First-principles data

Formula  Space group  Case  Theory  Remark  Result  measured
orthorhombic CaAu₂SiSe₄  I222  -  r²SCAN  -  volume per atom 26.5 Å³ per atom  -
tetragonal Sc₅Au₃  P4/mmm  -  r²SCAN  -  density of states within about 0.2 eV of the Fermi energy 1.267 states/eV per atom; G_Hill 35.01 GPa; VRH-averaged elastic modulus E 92.30 GPa; single-crystal elastic constant C11 129.4 GPa; single-crystal elastic constant C12 61.07 GPa; single-crystal elastic constant C13 71.86 GPa  -
tetragonal Rb₂VCl₂Br₄  I4/mmm  parallel spin configuration  r²SCAN  -  volume per atom 30.7 Å³ per atom  -
monoclinic Co₃Pt₃Cu  Cm  +4.5% shear, axes [001] and [010]  HSE  doubtful: the run may have ended in a false, metastable or unconverged electronic or spin state  density of states within about 0.2 eV of the Fermi energy 0.294 states/eV per atom; spin polarization near EF -16.58 %; maximum local spin moment 2.322 μB  -
MgHgZnTe3  Imm2  +5.4% shear strain between [010] and [001]  LDA  -  calculated lowest direct bandgap 0.409 eV  -
hematophanite (Pb₄Fe₃O₈Cl)  -  -  HSE  -  maximum local spin moment 4.279 μB  ordered moment 3.94 μB (for Fe, 10 K, neutron powder diffraction)
cubic MgNbCu₄  F4̄3m  -  r²SCAN  -  volume per atom 13.7 Å³ per atom  -
monoclinic TeSe₂  C2  -  RS-DDH  -  calculated lowest direct bandgap 1.052 eV  -
rhombohedral Nb₇Co₆  R3̄m  +2% [11̄00] uniaxial strain, lateral dimensions fixed  r²SCAN  -  calculated band-gap energy 0.00 eV  -
monoclinic TiPdAu₆  C2/m  -  SevenNet-0 (machine-learned potential)  -  lowest q = 0 optical phonon frequency ν_opt (minus sign if imaginary) 39.37 1/cm  -
orthorhombic PbTaNO₂  Imma  -  HSE  -  volume per atom 13.3 Å³ per atom  -
tetragonal Cs₄KCuO₂Te  P4/mmm  -  SCAN+rVV10  doubtful  hole effective mass (harmonic mean over directions) 2.138 m0  -